Relaxed structures from a DFT study of Re on Zn's site in ZnTe (F-43m)

They can include metastable forms and reference structures, such as a clean host or a free molecule. Learned potentials proposed many of the starting structures, and made any amorphous part.

A periodic cell (ReTe27Zn26, charge -3), relaxed in DD-RSH-CAM:
54
Lattice="9.1221 0 -9.1221 0 9.1221 -9.1221 9.1221 9.1221 0" pbc="T T T"
Te 16.969 16.929 -16.956
Te 10.86 10.583 -16.693
Te 13.76 13.815 -16.7
Zn 9.212 12.028 -15.252
Zn 18.18 15.29 -15.341
Zn 15.25 17.974 -15.243
Zn 12.268 15.295 -15.091
Te 10.636 7.529 -13.675
Te 7.602 10.566 -13.747
Te 13.706 10.646 -13.725
Te 10.664 13.64 -13.747
Te 16.688 13.797 -13.741
Te 13.556 16.928 -13.539
Zn 9.115 9.098 -12.173
Zn 6.089 12.08 -12.188
Zn 12.189 12.171 -12.188
Zn 15.093 15.288 -12.246
Zn 9.167 15.119 -12.126
Te 16.745 10.505 -10.812
Te 13.683 7.54 -10.651
Te 4.552 10.566 -10.719
Te 10.66 10.613 -10.656
Te 7.564 13.615 -10.657
Te 10.617 16.648 -10.684
Te 10.64 4.458 -10.644
Te 7.595 7.561 -10.635
Te 13.736 13.638 -10.645
Zn 15.271 12.006 -9.237
Zn 12.072 15.146 -9.205
Zn 9.148 6.032 -9.132
Zn 6.028 9.105 -9.128
Zn 12.187 9.097 -9.112
Zn 9.118 12.145 -9.123
Zn 3.214 12.173 -9.053
Zn 6.237 15.309 -9.071
Te 7.634 4.44 -7.645
Te 4.54 7.503 -7.635
Te 10.646 7.566 -7.587
Te 7.594 10.593 -7.593
Te 13.751 10.572 -7.598
Te 10.646 13.621 -7.574
Zn 6.12 6.015 -6.145
Zn 12.18 12.085 -6.092
Zn 6.097 12.201 -6.104
Zn 3.089 9.031 -6.024
Zn 9.135 9.107 -6.019
Te 4.578 4.519 -4.583
Te 7.607 7.506 -4.569
Te 10.705 10.586 -4.54
Zn 9.025 12.155 -3.18
Zn 6.032 9.064 -3.105
Zn 3.021 6.006 -3.015
Zn 1.859 1.13 -1.838
Re 0.233 0.26 -0.161

A periodic cell (ReTe27Zn26, charge -3, net moment 2 μB), relaxed in DD-RSH-CAM with forces of up to 0.10 eV/Å left:
54
Lattice="9.1221 0 -9.1221 0 9.1221 -9.1221 9.1221 9.1221 0" pbc="T T T"
Te 16.937 16.88 -16.925
Te 10.715 10.602 -16.764
Te 13.75 13.805 -16.692
Zn 9.21 12.063 -15.233
Zn 15.218 12.198 -15.219
Zn 15.248 18.016 -15.24
Zn 12.27 15.304 -15.086
Te 10.661 7.556 -13.691
Te 7.604 10.587 -13.727
Te 13.712 10.634 -13.721
Te 10.676 13.645 -13.743
Te 16.685 13.805 -13.743
Te 13.569 16.944 -13.555
Zn 15.091 15.302 -12.25
Zn 9.117 9.092 -12.18
Zn 6.075 12.081 -12.173
Zn 12.191 12.164 -12.192
Zn 9.152 15.101 -12.131
Te 10.771 16.531 -10.792
Te 10.656 4.463 -10.653
Te 13.699 7.561 -10.658
Te 4.54 10.581 -10.688
Te 10.658 10.61 -10.659
Te 16.774 10.591 -10.715
Te 13.739 13.639 -10.666
Te 7.602 7.559 -10.638
Te 7.564 13.61 -10.647
Zn 15.238 12.053 -9.21
Zn 12.109 15.1 -9.168
Zn 9.15 6.022 -9.138
Zn 6.03 9.097 -9.134
Zn 12.183 9.092 -9.114
Zn 9.115 12.132 -9.121
Zn 6.216 15.286 -9.082
Zn 3.183 12.17 -9.019
Te 7.622 4.47 -7.625
Te 4.533 7.52 -7.629
Te 10.645 7.561 -7.592
Te 7.588 10.589 -7.592
Te 13.73 10.583 -7.6
Te 10.642 13.606 -7.568
Zn 9.086 15.276 -6.203
Zn 6.116 6.04 -6.13
Zn 3.044 9.113 -6.104
Zn 12.171 12.081 -6.076
Zn 9.135 9.1 -6.028
Te 4.58 4.519 -4.583
Te 7.614 7.523 -4.548
Te 10.673 10.596 -4.539
Zn 9.016 12.179 -3.171
Zn 3.034 6.021 -3.025
Zn 6.103 9.121 -3.049
Zn 1.865 1.052 -1.863
Re 0.257 0.065 -0.249

A periodic cell (ReTe27Zn26, charge -2, net moment 1 μB), relaxed in DD-RSH-CAM:
54
Lattice="9.1221 0 -9.1221 0 9.1221 -9.1221 9.1221 9.1221 0" pbc="T T T"
Te 16.899 16.845 -16.886
Te 10.787 10.62 -16.741
Te 13.763 13.806 -16.691
Zn 9.187 12.065 -15.236
Zn 15.227 18.042 -15.217
Zn 12.269 15.304 -15.096
Te 16.681 13.8 -13.753
Te 10.654 7.558 -13.678
Te 7.602 10.583 -13.73
Te 13.712 10.638 -13.718
Te 10.676 13.638 -13.744
Te 13.566 16.93 -13.55
Zn 9.112 9.099 -12.169
Zn 6.062 12.083 -12.184
Zn 12.186 12.159 -12.182
Zn 9.138 15.095 -12.152
Zn 15.1 15.299 -12.248
Te 16.768 10.581 -10.78
Te 10.715 16.572 -10.765
Te 13.687 7.562 -10.655
Te 4.527 10.571 -10.703
Te 10.661 10.609 -10.657
Te 7.57 13.598 -10.655
Te 13.739 13.635 -10.658
Te 10.648 4.469 -10.646
Te 7.596 7.562 -10.64
Zn 15.254 12.047 -9.196
Zn 12.114 15.115 -9.165
Zn 9.148 6.042 -9.135
Zn 6.031 9.101 -9.138
Zn 12.177 9.099 -9.108
Zn 9.119 12.123 -9.122
Zn 3.214 12.2 -9.055
Zn 6.2 15.268 -9.115
Te 7.63 4.469 -7.635
Te 4.542 7.519 -7.628
Te 10.649 7.565 -7.588
Te 7.594 10.583 -7.598
Te 13.737 10.581 -7.599
Te 10.65 13.601 -7.577
Zn 9.117 15.258 -6.183
Zn 6.115 6.033 -6.132
Zn 3.072 9.076 -6.067
Zn 12.186 12.086 -6.067
Zn 6.106 12.184 -6.109
Zn 9.139 9.105 -6.03
Te 4.578 4.53 -4.58
Te 7.612 7.519 -4.564
Te 10.688 10.589 -4.528
Zn 9.047 12.203 -3.197
Zn 6.07 9.081 -3.082
Zn 3.032 6.021 -3.024
Zn 1.858 1.063 -1.858
Re 0.228 0.109 -0.202

A periodic cell (ReTe27Zn26, charge -2, net moment 3 μB), relaxed in DD-RSH-CAM with forces of up to 0.11 eV/Å left:
54
Lattice="9.1221 0 -9.1221 0 9.1221 -9.1221 9.1221 9.1221 0" pbc="T T T"
Te 16.884 16.86 -16.873
Te 10.728 10.631 -16.725
Te 13.751 13.793 -16.693
Zn 9.187 12.085 -15.221
Zn 15.227 18.074 -15.216
Zn 12.27 15.305 -15.093
Te 10.659 7.562 -13.69
Te 7.604 10.592 -13.72
Te 13.71 10.627 -13.714
Te 10.677 13.647 -13.737
Te 16.688 13.794 -13.747
Te 13.583 16.938 -13.568
Zn 15.099 15.302 -12.251
Zn 9.114 9.096 -12.171
Zn 6.067 12.091 -12.181
Zn 12.186 12.161 -12.183
Zn 9.121 15.09 -12.161
Te 10.771 16.483 -10.792
Te 10.658 4.47 -10.653
Te 13.697 7.565 -10.656
Te 4.542 10.587 -10.68
Te 10.661 10.607 -10.658
Te 16.728 10.628 -10.732
Te 13.733 13.645 -10.665
Te 7.601 7.558 -10.642
Te 7.57 13.607 -10.644
Zn 15.223 12.077 -9.185
Zn 9.148 6.031 -9.137
Zn 6.04 9.094 -9.134
Zn 12.178 9.095 -9.111
Zn 9.12 12.121 -9.123
Zn 12.141 15.095 -9.136
Zn 6.198 15.272 -9.103
Zn 3.187 12.184 -9.036
Te 7.625 4.473 -7.628
Te 4.545 7.525 -7.623
Te 10.65 7.56 -7.593
Te 7.592 10.588 -7.596
Te 13.725 10.586 -7.599
Te 10.64 13.605 -7.574
Zn 9.109 15.265 -6.186
Zn 6.116 6.034 -6.131
Zn 3.062 9.095 -6.088
Zn 12.182 12.092 -6.071
Zn 6.102 12.184 -6.103
Zn 9.135 9.097 -6.041
Te 4.579 4.527 -4.582
Te 7.61 7.526 -4.561
Te 10.664 10.604 -4.545
Zn 9.035 12.197 -3.177
Zn 6.09 9.096 -3.067
Zn 3.036 6.028 -3.028
Zn 1.911 0.998 -1.917
Re 0.28 0.046 -0.276

A periodic cell (ReTe27Zn26, net moment 3 μB), relaxed in DD-RSH-CAM:
54
Lattice="9.1221 0 -9.1221 0 9.1221 -9.1221 9.1221 9.1221 0" pbc="T T T"
Te 16.834 16.673 -16.79
Te 10.662 10.695 -16.681
Te 13.695 13.708 -16.726
Zn 15.283 18.212 -15.266
Zn 12.168 9.141 -15.203
Te 10.658 7.606 -13.686
Te 7.616 10.639 -13.709
Te 13.686 10.658 -13.693
Te 10.673 13.711 -13.684
Te 16.706 13.712 -13.7
Te 13.69 16.779 -13.691
Zn 6.076 6.122 -12.172
Zn 9.134 9.138 -12.174
Zn 12.175 12.174 -12.166
Zn 12.1 18.214 -12.114
Te 7.605 7.622 -10.65
Te 10.658 10.643 -10.651
Te 16.716 10.702 -10.718
Te 7.594 13.638 -10.666
Te 13.682 13.71 -10.655
Te 10.655 4.589 -10.648
Te 13.715 7.61 -10.646
Te 4.533 10.631 -10.643
Te 10.546 16.679 -10.588
Re 9.118 0.086 -9.135
Zn 6.091 3.08 -9.136
Zn 12.172 3.077 -9.125
Zn 9.133 6.114 -9.13
Zn 6.073 9.133 -9.125
Zn 12.188 9.137 -9.132
Zn 9.129 12.158 -9.128
Zn 6.11 15.193 -9.146
Zn 12.147 15.194 -9.11
Te 7.61 4.587 -7.615
Te 4.546 7.606 -7.613
Te 10.656 7.622 -7.61
Te 7.6 10.642 -7.607
Te 13.73 10.633 -7.619
Te 10.665 13.636 -7.592
Zn 3.076 3.007 -6.076
Zn 9.116 3.104 -6.059
Zn 0.053 6.053 -6.069
Zn 6.076 6.098 -6.095
Zn 12.185 6.121 -6.085
Zn 9.126 9.135 -6.085
Zn 6.083 12.173 -6.092
Te 4.57 4.558 -4.57
Te 7.602 7.603 -4.575
Te 10.644 10.638 -4.554
Zn 6.065 3.009 -3.061
Zn 0.03 3.112 -3.083
Zn 9.089 6.054 -3.064
Zn 6.088 9.141 -3.064
Zn 3.068 6.103 -3.043

A periodic cell (ReTe27Zn26, net moment 5 μB), relaxed in DD-RSH-CAM:
54
Lattice="9.1221 0 -9.1221 0 9.1221 -9.1221 9.1221 9.1221 0" pbc="T T T"
Te 10.689 10.702 -16.686
Te 13.693 13.699 -16.725
Te 16.707 16.677 -16.696
Zn 6.097 9.131 -15.208
Zn 12.179 9.136 -15.197
Te 10.655 7.606 -13.689
Te 7.618 10.645 -13.694
Te 13.688 10.662 -13.693
Te 10.658 13.699 -13.689
Te 16.722 13.701 -13.695
Te 13.69 16.734 -13.691
Zn 6.089 6.106 -12.168
Zn 9.136 9.134 -12.17
Zn 12.17 12.179 -12.168
Te 13.704 7.609 -10.651
Te 10.656 10.645 -10.651
Te 16.687 10.708 -10.705
Te 7.604 13.663 -10.656
Te 13.686 13.7 -10.658
Te 10.673 16.678 -10.686
Te 10.651 4.58 -10.65
Te 7.608 7.617 -10.649
Te 4.553 10.642 -10.644
Re 9.123 0.025 -9.135
Zn 6.079 3.081 -9.128
Zn 12.181 3.078 -9.132
Zn 3.047 6.074 -9.114
Zn 9.132 6.107 -9.13
Zn 6.08 9.133 -9.126
Zn 12.181 9.134 -9.132
Zn 9.13 12.161 -9.129
Te 7.611 4.579 -7.612
Te 4.556 7.607 -7.61
Te 10.652 7.617 -7.612
Te 7.602 10.644 -7.609
Te 13.708 10.643 -7.617
Te 10.655 13.662 -7.604
Zn 3.063 3.028 -6.085
Zn 9.123 3.082 -6.072
Zn 0.034 6.071 -6.076
Zn 6.08 6.095 -6.091
Zn 12.172 6.105 -6.089
Zn 9.126 9.134 -6.089
Zn 6.09 12.179 -6.091
Te 4.569 4.559 -4.57
Te 7.604 7.606 -4.572
Te 10.643 10.645 -4.567
Zn 6.078 3.029 -3.052
Zn 0.02 3.086 -3.069
Zn 9.106 6.071 -3.06
Zn 6.079 9.136 -3.067
Zn 3.042 0.009 -3.05
Zn 3.061 6.097 -3.047
Zn 6.09 6.073 -0.021

A periodic cell (ReTe27Zn26, charge +2, net moment 3 μB), relaxed in DD-RSH-CAM:
54
Lattice="9.1221 0 -9.1221 0 9.1221 -9.1221 9.1221 9.1221 0" pbc="T T T"
Te 16.753 16.784 -16.758
Te 10.699 10.546 -16.66
Te 13.692 13.695 -16.709
Te 7.62 10.637 -13.651
Te 13.685 10.699 -13.68
Te 10.661 13.697 -13.67
Te 16.711 13.693 -13.69
Te 13.684 16.715 -13.682
Te 10.648 7.596 -13.644
Zn 6.097 6.099 -12.145
Zn 9.13 9.118 -12.128
Zn 12.142 12.164 -12.135
Te 13.642 7.592 -10.65
Te 16.669 10.528 -10.702
Te 10.62 4.534 -10.619
Te 7.607 7.596 -10.636
Te 4.589 10.636 -10.623
Te 10.636 10.644 -10.635
Te 7.612 13.685 -10.633
Te 13.678 13.692 -10.649
Te 10.607 16.784 -10.613
Re 9.125 0.077 -9.119
Zn 6.045 3.064 -9.076
Zn 3.074 6.077 -9.056
Zn 9.123 6.097 -9.121
Zn 6.113 9.119 -9.114
Zn 12.131 9.116 -9.13
Zn 9.12 12.155 -9.123
Te 7.625 4.535 -7.621
Te 4.598 7.597 -7.595
Te 10.637 7.595 -7.607
Te 7.606 10.644 -7.608
Te 13.653 10.633 -7.62
Te 10.627 13.684 -7.615
Zn 3.036 3.059 -6.087
Zn 6.085 6.036 -6.09
Zn 12.15 6.101 -6.095
Zn 9.112 9.116 -6.114
Zn 6.105 12.164 -6.104
Zn 6.035 0.103 -6.029
Zn 9.085 3.076 -6.027
Zn 0.063 6.077 -6.044
Zn 3.145 9.039 -5.974
Te 4.558 4.541 -4.563
Te 7.593 7.591 -4.602
Te 10.623 10.633 -4.593
Zn 3.091 0.103 -3.089
Zn 0.045 3.069 -3.084
Zn 9.063 6.076 -3.077
Zn 5.977 9.031 -3.146
Zn 6.084 3.061 -3.036
Zn 3.033 6.036 -3.034
Zn 6.047 6.076 -0.061
Zn 3.086 3.071 -0.036

A periodic cell (ReTe27Zn26, charge +2, net moment 3 μB), relaxed in HSE06:
54
Lattice="9.1221 0 -9.1221 0 9.1221 -9.1221 9.1221 9.1221 0" pbc="T T T"
Te 16.753 16.784 -16.758
Te 10.699 10.546 -16.66
Te 13.692 13.695 -16.709
Te 7.62 10.637 -13.651
Te 13.685 10.699 -13.68
Te 10.661 13.697 -13.67
Te 16.711 13.693 -13.69
Te 13.684 16.715 -13.682
Te 10.648 7.596 -13.644
Zn 6.097 6.099 -12.145
Zn 9.13 9.118 -12.128
Zn 12.142 12.164 -12.135
Te 13.642 7.592 -10.65
Te 16.669 10.528 -10.702
Te 10.62 4.534 -10.619
Te 7.607 7.596 -10.636
Te 4.589 10.636 -10.623
Te 10.636 10.644 -10.635
Te 7.612 13.685 -10.633
Te 13.678 13.692 -10.649
Te 10.607 16.784 -10.613
Re 9.125 0.077 -9.119
Zn 6.045 3.064 -9.076
Zn 3.074 6.077 -9.056
Zn 9.123 6.097 -9.121
Zn 6.113 9.119 -9.114
Zn 12.131 9.116 -9.13
Zn 9.12 12.155 -9.123
Te 7.625 4.535 -7.621
Te 4.598 7.597 -7.595
Te 10.637 7.595 -7.607
Te 7.606 10.644 -7.608
Te 13.653 10.633 -7.62
Te 10.627 13.684 -7.615
Zn 3.036 3.059 -6.087
Zn 6.085 6.036 -6.09
Zn 12.15 6.101 -6.095
Zn 9.112 9.116 -6.114
Zn 6.105 12.164 -6.104
Zn 6.035 0.103 -6.029
Zn 9.085 3.076 -6.027
Zn 0.063 6.077 -6.044
Zn 3.145 9.039 -5.974
Te 4.558 4.541 -4.563
Te 7.593 7.591 -4.602
Te 10.623 10.633 -4.593
Zn 3.091 0.103 -3.089
Zn 0.045 3.069 -3.084
Zn 9.063 6.076 -3.077
Zn 5.977 9.031 -3.146
Zn 6.084 3.061 -3.036
Zn 3.033 6.036 -3.034
Zn 6.047 6.076 -0.061
Zn 3.086 3.071 -0.036

A periodic cell (ReTe27Zn26, charge -1, net moment 4 μB), relaxed in HSE06 with forces of up to 0.11 eV/Å left:
54
Lattice="9.1221 0 -9.1221 0 9.1221 -9.1221 9.1221 9.1221 0" pbc="T T T"
Zn 12.155 12.163 -18.209
Zn 15.227 15.207 -18.218
Te 10.647 10.672 -16.688
Te 13.682 13.69 -16.719
Te 16.746 16.699 -16.728
Zn 12.154 9.153 -15.21
Zn 9.135 12.182 -15.193
Zn 15.196 12.176 -15.197
Zn 12.172 15.216 -15.194
Zn 15.236 18.198 -15.229
Te 10.647 7.594 -13.691
Te 7.602 10.632 -13.698
Te 13.682 10.648 -13.683
Te 10.649 13.694 -13.677
Te 16.717 13.694 -13.687
Te 13.683 16.734 -13.681
Zn 9.113 3.061 -12.171
Zn 6.074 6.095 -12.166
Zn 12.165 6.091 -12.153
Zn 9.127 9.127 -12.175
Zn 15.212 9.153 -12.156
Zn 6.077 12.14 -12.163
Zn 12.172 12.176 -12.165
Zn 9.128 15.205 -12.149
Zn 12.132 18.199 -12.134
Te 16.719 10.671 -10.681
Te 10.645 4.557 -10.638
Te 7.601 7.606 -10.642
Te 13.701 7.595 -10.639
Te 4.539 10.634 -10.641
Te 10.648 10.636 -10.645
Te 7.595 13.665 -10.647
Te 13.683 13.691 -10.645
Te 10.618 16.706 -10.634
Zn 15.215 12.163 -9.156
Re 9.117 0.025 -9.12
Zn 9.123 6.087 -9.12
Zn 6.063 9.127 -9.118
Zn 12.183 9.128 -9.121
Zn 9.123 12.165 -9.12
Zn 12.138 15.209 -9.146
Te 7.599 4.556 -7.606
Te 4.542 7.594 -7.604
Te 10.644 7.606 -7.6
Te 7.595 10.636 -7.598
Te 13.707 10.634 -7.603
Te 10.65 13.665 -7.596
Zn 6.081 6.09 -6.088
Zn 9.119 9.127 -6.066
Zn 12.17 12.14 -6.078
Zn 9.12 15.202 -6.09
Te 4.561 4.552 -4.56
Te 7.597 7.594 -4.553
Te 10.642 10.633 -4.546

A periodic cell (ReTe27Zn26, charge -1, net moment 2 μB), relaxed in DD-RSH-CAM:
54
Lattice="9.1221 0 -9.1221 0 9.1221 -9.1221 9.1221 9.1221 0" pbc="T T T"
Zn 12.156 12.176 -18.212
Te 16.821 16.712 -16.812
Te 10.66 10.651 -16.697
Te 13.688 13.697 -16.715
Zn 15.274 18.189 -15.267
Zn 12.159 9.14 -15.202
Zn 9.15 12.18 -15.204
Zn 15.197 12.173 -15.195
Zn 12.179 15.226 -15.189
Te 10.642 7.588 -13.694
Te 7.606 10.632 -13.706
Te 13.683 10.646 -13.683
Te 10.655 13.696 -13.678
Te 16.712 13.698 -13.687
Te 13.683 16.771 -13.681
Zn 6.067 6.104 -12.172
Zn 12.163 6.091 -12.157
Zn 9.127 9.127 -12.178
Zn 15.208 9.138 -12.162
Zn 6.071 12.131 -12.168
Zn 12.172 12.172 -12.167
Zn 18.218 12.181 -12.16
Zn 9.135 15.201 -12.139
Zn 12.093 18.19 -12.095
Te 16.707 10.649 -10.671
Te 7.589 13.651 -10.654
Te 10.642 4.56 -10.641
Te 7.599 7.608 -10.643
Te 13.699 7.59 -10.64
Te 4.532 10.631 -10.637
Te 10.648 10.635 -10.647
Te 13.678 13.698 -10.647
Te 10.542 16.716 -10.553
Zn 15.213 12.175 -9.152
Re 9.119 0.082 -9.121
Zn 9.123 6.089 -9.12
Zn 6.062 9.127 -9.116
Zn 12.183 9.127 -9.124
Zn 9.123 12.167 -9.12
Zn 6.111 15.205 -9.105
Zn 12.132 15.206 -9.136
Te 7.601 4.559 -7.603
Te 4.544 7.589 -7.603
Te 10.645 7.608 -7.6
Te 7.595 10.635 -7.597
Te 13.713 10.63 -7.607
Te 10.655 13.65 -7.588
Zn 6.083 6.091 -6.084
Zn 9.119 9.128 -6.063
Zn 12.176 12.131 -6.072
Zn 9.111 15.201 -6.103
Te 4.561 4.549 -4.56
Te 7.602 7.588 -4.55
Te 10.638 10.633 -4.537

A periodic cell (ReTe27Zn26, charge -1, net moment 4 μB), relaxed in DD-RSH-CAM with forces of up to 0.13 eV/Å left:
54
Lattice="9.1221 0 -9.1221 0 9.1221 -9.1221 9.1221 9.1221 0" pbc="T T T"
Zn 12.156 12.165 -18.213
Te 10.663 10.682 -16.677
Te 13.682 13.692 -16.723
Te 16.744 16.686 -16.731
Zn 12.155 9.148 -15.209
Zn 9.135 12.181 -15.195
Zn 15.195 12.175 -15.197
Zn 12.176 15.22 -15.191
Zn 15.244 18.196 -15.237
Te 10.647 7.592 -13.693
Te 7.602 10.633 -13.703
Te 13.681 10.642 -13.683
Te 10.646 13.694 -13.678
Te 16.72 13.695 -13.686
Te 13.684 16.752 -13.681
Zn 9.112 3.06 -12.169
Zn 6.07 6.099 -12.169
Zn 12.164 6.09 -12.155
Zn 9.126 9.127 -12.179
Zn 15.211 9.147 -12.157
Zn 6.078 12.135 -12.165
Zn 12.173 12.175 -12.166
Zn 9.128 15.202 -12.147
Zn 12.124 18.196 -12.126
Te 16.704 10.681 -10.691
Te 10.646 4.558 -10.64
Te 7.6 7.608 -10.642
Te 13.702 7.592 -10.641
Te 4.536 10.635 -10.643
Te 10.65 10.636 -10.647
Te 7.595 13.664 -10.648
Te 13.683 13.693 -10.639
Te 10.62 16.692 -10.633
Zn 15.213 12.165 -9.152
Re 9.118 0.058 -9.119
Zn 9.123 6.085 -9.12
Zn 6.059 9.127 -9.118
Zn 12.186 9.127 -9.122
Zn 9.123 12.164 -9.12
Zn 6.106 15.205 -9.101
Zn 12.137 15.207 -9.141
Te 7.598 4.557 -7.604
Te 4.542 7.591 -7.602
Te 10.644 7.607 -7.6
Te 7.593 10.636 -7.596
Te 13.709 10.635 -7.601
Te 10.649 13.664 -7.595
Zn 6.082 6.089 -6.086
Zn 9.12 9.127 -6.062
Zn 12.169 12.135 -6.076
Zn 9.12 15.201 -6.093
Te 4.561 4.55 -4.56
Te 7.598 7.592 -4.55
Te 10.642 10.633 -4.54
